{"compound": "titanium dioxide (TiO2)", "space_group": "P3121, no. 152", "system": "[0001] axis strained by +1.5%, remaining dimensions unchanged", "method": "GFN1-xTB (tight binding)", "calculated smallest direct gap [eV]": 3.146, "experiment": "unstrained TiO2 (anatase, I41/amd): smallest direct gap 3.98 eV (experiment quoted from earlier work)"}
{"compound": "HfTi3Si4", "space_group": "Pmmm", "system": "at 7.5 GPa", "method": "DFT (PBEsol)", "density of states within about 0.2 eV of the Fermi level [states/eV per atom]": 0.481}
{"compound": "Pt8Bi2Te", "space_group": "P4/mmm, no. 123", "method": "PET-OMAD-S (machine-learned potential)", "volume [Å³/atom]": 18.2}
{"compound": "CuAl2", "space_group": "I4/mmm", "system": "+1.2% biaxial strain in the (001) plane", "method": "EAM (force field)", "volume [Å³/atom]": 13.5, "experiment": "unstrained CuAl2 (I4/mcm): volume 14.96 Å³/atom (diffraction)"}
{"compound": "D022 vanadium trialuminide", "space_group": "I4/mmm, no. 139", "method": "DFT (PBE)", "volume [Å³/atom]": 14.7}
{"compound": "vanadium disulfide (VS2)", "space_group": "P-3m1, no. 164", "method": "PBE+D3(BJ)", "remark": "doubtful", "density of states within about 0.2 eV of the Fermi level [states/eV per atom]": 0.686, "Drude plasma energy (along c) [eV]": 2.737, "resistivity times mean free path, ρλ (along c) [10⁻¹⁶ Ω m²]": 22.26}
{"compound": "Sn2C3Si3", "space_group": "Cm", "system": "+1.5% uniaxial strain along [001]", "method": "PET-OMat-S (machine-learned potential)", "volume [Å³/atom]": 15.7}
{"compound": "SnSiO4", "space_group": "P21", "method": "r2SCAN meta-GGA", "remark": "doubtful", "hole mass (harmonic mean over directions) [m_e]": 5.284}
{"compound": "Sc3LaB", "space_group": "Pm-3m", "method": "DFT-LDA", "density of states within about 0.2 eV of the Fermi level [states/eV per atom]": 1.401}
{"compound": "lead(II) fluoride (PbF2)", "space_group": "Fm-3m, no. 225", "method": "HSE06 hybrid DFT", "calculated smallest direct gap [eV]": 5.742, "experiment": "band gap 5.0 eV (cubic)"}
{"compound": "La2SSe2", "space_group": "P-6m2, no. 187", "system": "-1.2% (10-10) biaxial strain", "method": "r2SCAN meta-GGA", "volume [Å³/atom]": 34.5}
{"compound": "hafnium germanate (HfGeO4)", "space_group": "Cmmm, no. 65", "method": "DFT (PBE)", "bulk modulus [GPa]": 196, "experiment": "HfGeO4 (I41/a): bulk modulus 242 GPa (high-pressure angle-dispersive powder X-ray diffraction)"}
{"compound": "Ba2AuGaBr8", "space_group": "P4mm, no. 99", "method": "PBE+D3(BJ)", "formation energy [eV/atom]": -1.44}
{"compound": "Mg7Li", "space_group": "P-6m2, no. 187", "system": "-1% (0001) biaxial strain", "method": "PET-MAD-S 1.6 (machine-learned potential)", "volume [Å³/atom]": 21.9}
{"compound": "ordered Zr0.8Ti0.2N", "space_group": "C2/m, no. 12", "method": "PET-OMat-S (machine-learned potential)", "bulk modulus [GPa]": 233}
{"compound": "Ge2BiInS5", "space_group": "P3m1", "method": "r²SCAN+rVV10", "volume [Å³/atom]": 22.6}